First-principles data

[PET-OMAD-S (machine-learned potential)] hexagonal zinc sulfide (remark: without LO-TO splitting): highest-frequency Γ mode without LO–TO splitting = 337 cm⁻¹ [measured: ZnS (F-43m): highest zone-centre phonon 277 cm⁻¹ (Raman scattering at room temperature)]